First-principles data

With DFT-r2SCAN, we obtain for ScGdO3 (Pnma) (+3% uniaxial strain parallel to [100]) a largest local magnetic moment (spin contribution) of 6.917 μ_B, a strain-induced change in total energy of 8.374 meV/atom and a uniaxial stress (tension positive) of 7.174 GPa.
Calculations on 27R-SiC (+1% uniaxial strain parallel to [0001]) with DFT-r2SCAN yield a mean ε_trans of -0.075 %.
With DFT-HSE06, we obtain for Co3PtSr2 (R-3m) (remark: without LO-TO splitting) a highest optical phonon frequency at Γ of 173 1/cm.
With PBEsol+U, we obtain for BaMg6In2 (P4/mmm) a volume per atom of 26.2 Å^3/atom.
Calculations on TaRb2FrO4 (I-42m) (ε_biax = +1% in the (001) plane) with r2SCAN+D3(BJ)-ATM yield a volume per atom of 23.7 Å^3/atom.
With DFT-PBEsol, we obtain for Co4RhFe (Amm2) a volume per atom of 11.2 Å^3/atom.
Calculations on V2O5 (C2/m) with DFT-r2SCAN yield a calculated minimum vertical band gap of 1.500 eV. In experiments on V2O5 (Pmmn), the smallest direct gap is 2.3 eV (powder, diffuse reflectance).
Calculations on ZnNiBa4 (P4/mmm) with DFT-PBEsol yield a formation energy of 0.01 eV/atom.
With r2SCAN+D3(BJ), we obtain for H2AlI5 (P1) (remark: without LO-TO splitting) a highest optical phonon frequency at Γ of 2063 1/cm.
With SevenNet-l3i5 (machine-learned potential), we obtain for MgSc2O4 (R3m) a formation energy of -3.20 eV/atom.
With SCAN, we obtain for Hf2Si (I4/mcm) (remark: doubtful) a DOS near EF (about ±0.4 eV) of 0.393 states/eV per atom.
With DFT-r2SCAN, we obtain for YGaF6 (Fm-3m) a formation energy of -3.67 eV/atom.